Calculated properties

- orthorhombic CaFeGaO4 (space group Cmcm): r2SCAN meta-GGA largest local magnetic moment (spin contribution) 3.830 Bohr magnetons
- orthorhombic BaCu3O4 (space group Cmmm): HSE06 hybrid DFT (remark: doubtful) largest local magnetic moment (spin contribution) 0.645 Bohr magnetons
- CoCr2Se4 (space group C2/m), (110) surface, 10.2 Å film: HISS largest local magnetic moment (spin contribution) 3.275 Bohr magnetons
- orthorhombic BaGdAuSe3 (space group Cmcm): HISS largest local magnetic moment (spin contribution) 7.020 Bohr magnetons
- Sn4Ge4AsO15 (space group Imm2): MS1 largest local magnetic moment (spin contribution) 0.423 Bohr magnetons
- Ba2LaNbO6 (space group C2/m), Ir substituting for Nb, 1 in 4: HSE06 hybrid DFT (remark: doubtful: two programs disagree under PBEsol) largest local magnetic moment (spin contribution) 1.046 Bohr magnetons
- orthorhombic AgNi2GaF8 (100) surface (space group Cmmm), 10.0-Å-thick slab: HSE06 hybrid DFT largest local magnetic moment (spin contribution) 1.811 Bohr magnetons
- tetragonal Be3Cd12AsSe14 (space group I-4): OFR2 (remark: doubtful: the moment doesn't fit the electron count, so bands are partly filled on this k-mesh) largest local magnetic moment (spin contribution) 0.183 Bohr magnetons
- orthorhombic Co5Ag3 (space group Cmmm): HSE06 hybrid DFT largest local magnetic moment (spin contribution) 2.095 Bohr magnetons
- K2NaFeF6 (space group Fm-3m): PBEsol+U largest local magnetic moment (spin contribution) 4.273 Bohr magnetons
- orthorhombic YRuO3 (001) surface (space group Pnma), 7.7-Å-thick slab: HSE06 hybrid DFT largest local magnetic moment (spin contribution) 1.829 Bohr magnetons
- rhombohedral Tl2Cr2PbO8 (space group R-3m), neutral Cr on the Tl site (Cr_Tl), 26-site supercell: r2SCAN meta-GGA (remark: doubtful) largest local magnetic moment (spin contribution) 2.310 Bohr magnetons
- CsCrSe2 (space group R-3m), (11-20) surface, 7.7 Å film: r2SCAN meta-GGA largest local magnetic moment (spin contribution) 3.229 Bohr magnetons
- AgCo2NiF8, (010) film, about 10 Å thick (on the ordered crystal's own axes), with Br for the outermost F: HISS largest local magnetic moment (spin contribution) 2.847 Bohr magnetons
- monoclinic Ni2PtF8 (001) surface (space group C2/m), 12.5-Å-thick slab: r2SCAN meta-GGA (remark: not the ground state) largest local magnetic moment (spin contribution) 1.745 Bohr magnetons
- tetragonal H6AsNO4 (space group I-42d), S at the N position (S_N), 1/4 substitution: r2SCAN meta-GGA (remark: doubtful: the cell's symmetry or starting geometry may have kept it from a lower structure) largest local magnetic moment (spin contribution) 0.163 Bohr magnetons
- rhombohedral Mg2Fe3P (space group R-3m), neutral Mg on the Fe site (Mg_Fe), 24-site supercell: HSEsol (remark: not the ground state) largest local magnetic moment (spin contribution) 2.821 Bohr magnetons
- rhombohedral NiCr2TiO6 (space group R3): TM largest local magnetic moment (spin contribution) 2.802 Bohr magnetons
- monoclinic MnFeTi3O8 (space group Cm): r2SCAN meta-GGA (remark: not the ground state) largest local magnetic moment (spin contribution) 4.494 Bohr magnetons
- TbTl3 (space group Pm-3m): DFT (PBEsol) (remark: not the ground state) largest local magnetic moment (spin contribution) 5.802 Bohr magnetons
- Fe4CoAl, (110) film, approximately 8 Å thick, with Sn on the outermost Al sites: HSE06 hybrid DFT largest local magnetic moment (spin contribution) 3.179 Bohr magnetons
- monoclinic Rb2NaMnO4 (010) surface (space group P21/m), 8.9-Å-thick slab: r2SCAN meta-GGA largest local magnetic moment (spin contribution) 1.549 Bohr magnetons
- tetragonal vanadyl molybdate (space group P4/n): HSE06 hybrid DFT largest local magnetic moment (spin contribution) 0.732 Bohr magnetons [experiment: ordered moment = 0.41 μB (for V, 2 K, neutron powder diffraction)]
- Mn2CoAl (space group F-43m): N12 largest local magnetic moment (spin contribution) 2.479 Bohr magnetons
- trigonal Li2UBr6 (space group P-31c), sheet, 1 ML: rVV10+SOC (remark: not the ground state) largest local magnetic moment (spin contribution) 1.849 Bohr magnetons, magnitude of the largest atomic orbital magnetic moment 1.576 Bohr magnetons
- orthorhombic gadolinium fluoride (010) surface (space group Pnma), 3.5-Å-thick slab: HSE06 hybrid DFT largest local magnetic moment (spin contribution) 6.842 Bohr magnetons
- HoSI (space group Pmmn), sheet, 1 layer: BLYP+U+D3(BJ) largest local magnetic moment (spin contribution) 3.987 Bohr magnetons
- σ-nickel pyrophosphate (010) surface (space group P21/c), 9.8-Å-thick slab: BEEF-vdW (remark: not the ground state) largest local magnetic moment (spin contribution) 1.655 Bohr magnetons
- monoclinic ordered Ga0.25Al0.75P0.75As0.25 (space group Pm), neutral Al on the P site (Al_P) (next to 3 Al and 1 Ga), 32-site supercell: AK13 largest local magnetic moment (spin contribution) 0.208 Bohr magnetons
- tetragonal SrMoNiP2 (100) surface (space group I-4m2), 3.9-Å-thick slab: PBEsol+SOC (remark: doubtful: differences from other cells or methods may come from unequal k-meshes, smearings or other settings) largest local magnetic moment (spin contribution) 1.191 Bohr magnetons
- orthorhombic VGaO3 (space group Cmcm): HSE06 hybrid DFT (remark: not the ground state) largest local magnetic moment (spin contribution) 1.712 Bohr magnetons
- tetragonal GdCuOSe (100) surface (space group P4/nmm), 7.8-Å-thick slab: HSE06 hybrid DFT largest local magnetic moment (spin contribution) 6.932 Bohr magnetons